Calculated properties

LAK run on gurimite (barium orthovanadate) finished: volume = 16.3 Å³/atom [measured: volume = 15.70 Å³/atom (diffraction)]
PBEsol+DMFT run on orthorhombic LiAgCu4Ga2S8 [Amm2] finished: largest lasting moment of a d shell in the paramagnet = 0.039 μB, largest instantaneous moment of a d shell = 0.485 μB, mass enhancement of the quasiparticles = 1.026
mBEEF run on wurtzite boron monophosphide, +4.5% shear strain between [1-100] and [11-20] finished: hole mass (harmonic mean over directions) = 0.354 m_e, energy relative to the unstrained cell = 13.88 meV/atom, shear stress = 8.584 GPa
PBEsol+DMFT run on orthorhombic Nb2Mn2FeAl [Cmcm] finished: largest lasting moment of a d shell in the paramagnet = 1.010 μB, largest instantaneous moment of a d shell = 2.228 μB, mass enhancement of the quasiparticles = 2.248